We ran HSE06 on abhurite (Sn₂₁O₆(OH)₁₄Cl₁₆) and found that its calculated band gap is 3.97 eV.
We ran r2SCAN on AcScIrO6 (space group P312) and found that its electrons per atom (filled shells, Sc 3d) is 1.2, its band centre from the valence band top (filled shells, Sc 3d) is -3.09 eV, its electrons per atom (filled shells, Ac 6d) is 0.9, its band centre from the valence band top (filled shells, Ac 6d) is -3.21 eV, its electrons per atom (filled shells, Ac 5f) is 0.4 and its band centre from the valence band top (filled shells, Ac 5f) is -2.59 eV.
When Zr₆Fe₂Ga (space group Immm, orthorhombic) is calculated with r2SCAN, the electrons per atom (filled shells, Zr 4d) is 3.1, the band centre from the Fermi level (filled shells, Zr 4d) is -1.68 eV, the electrons per atom (filled shells, Fe 3d) is 6.8, the band centre from the Fermi level (filled shells, Fe 3d) is -2.19 eV, the electrons per atom (filled shells, Ga 4s) is 1.2 and the band centre from the Fermi level (filled shells, Ga 4s) is -6.68 eV.
When CsCl-type thallium iodide (space group Pm3̄m, cubic) is calculated with r²SCAN shifted to the HSE06 gap+SOC, the refractive index at long wavelengths is 2.65, the electronic permittivity is 7.01, the refractive index at 589 nm is 3.02, the onset of direct absorption at 1 per μm is 2.23 eV, the calculated onset above band gap is 0.92 eV and the onset of direct absorption at 10 per μm is 2.82 eV. As measured, it has a refractive index of 2.78 (CsCl type, at 589 nm, approximate). As measured, TlI (Cmcm) has an electronic permittivity of 7.7 (square of refractive index, labelled sodium D line).
We ran r²SCAN+rVV10 on SrPuBr₆ (space group R3̄, rhombohedral) and found that its magnetisation is 0.17 T.
We ran r²SCAN+rVV10 on Pt₂PoSe₃ (space group C2/m, monoclinic) and found that its nearest neighbours (Pt–Se) is 2.51 Å and its nearest neighbours (Pt–Po) is 2.71 Å.
When Ca₃Pt₈Cu (space group R3m, rhombohedral) is calculated with r2SCAN, the states at Fermi level with spin-orbit coupling is 0.60 per eV per atom and the cohesive energy with spin-orbit coupling is 5.02 eV/atom.
When Tl₄PbU₃O₁₂ (space group Im3̄m, cubic) is calculated with r²SCAN shifted to the HSE06 gap, the onset of direct absorption at 10 per μm is 4.15 eV, the direct absorption at 589 nm is 0.00 per μm and the efficiency of an ideal solar cell 0.5 μm thick by direct absorption is 0.8 %.
We ran r2SCAN on ScPdAgIn (space group F4̄3m, cubic) and found that its interband ε2 (0.5 eV) is 71, its interband ε2 (0.75 eV) is 21, its interband ε2 (1 eV) is 16, its interband ε2 (1.25 eV) is 35, its interband ε2 (1.5 eV) is 20 and its interband ε2 (2 eV) is 7.5.
We ran r2SCAN on Hf₄MnZn₃ (space group P4/mmm, tetragonal) and found that its elastic constant (C11) is 212 GPa, its elastic constant (C12) is 98.9 GPa, its elastic constant (C13) is 107 GPa, its elastic constant (C33) is 171 GPa, its elastic constant (C44) is 83.3 GPa and its elastic constant (C66) is 86.8 GPa.
We ran r2SCAN on Nd₄N₂Se₃ (space group C2/c, monoclinic) and found that its volume is 24.1 Å³ per atom. Experimentally, Nd4N2Se3 (C2/c) has a volume of 23.47 Å³/atom (diffraction).
We ran r2SCAN on tetragonal scheelite bismuth vanadate and found that its field gradient Vzz (Bi) is 0.77 ×10²¹ V/m², its field gradient's asymmetry (Bi) is 0.01, its quadrupole coupling size (Bi) is 7.88 MHz, its highest NQR line (Bi) is 1.31 MHz, its field gradient Vzz (V) is 4.23 ×10²¹ V/m² and its field gradient's asymmetry (V) is 0.00. In experiments on BiVO4 (C2/c), the field gradient asymmetry is 0.38 (for V, by solid-state ⁵¹V NMR, on a polycrystal).
We ran r²SCAN+U on Li₂CdNiF₆ (space group R3, rhombohedral) and found that its mean Bader charge (Li) is 0.92 e, its mean Bader charge (Cd) is 1.50 e, its mean Bader charge (Ni) is 1.49 e and its mean Bader charge (F) is -0.81 e.
We ran r²SCAN+rVV10 on Rb₂KAu₃Sb₂ (space group R3̄m, rhombohedral) and found that its hole mass (in the ab plane) is 0.86 m_e and its hole mass (along c) is 0.35 m_e.
We ran r2SCAN on ScZrRuGa (space group P4mm, tetragonal) and found that its shear modulus is 63.4 GPa, its Young's modulus is 163 GPa, its Poisson ratio is 0.29, its density is 7.16 g/cm³, its hydrostatic bulk modulus is 127 GPa and its universal anisotropy index is 0.64.
We ran r²SCAN+U+rVV10 on cesium tetrachloroferrate(III) (space group Pnma, orthorhombic) and found that its elastic constant (C44) is 3.4 GPa, its elastic constant (C55) is 7.5 GPa and its elastic constant (C66) is 1.1 GPa.